{"formula": "Ag3AuTe2", "sg": "R32, rhombohedral", "experiment": "Ag3AuTe2 (I4132): volume 23.37 Å³/atom (diffraction)", "xc": "DFT-PBEsol", "volume per atom [Å^3/atom]": 27.8}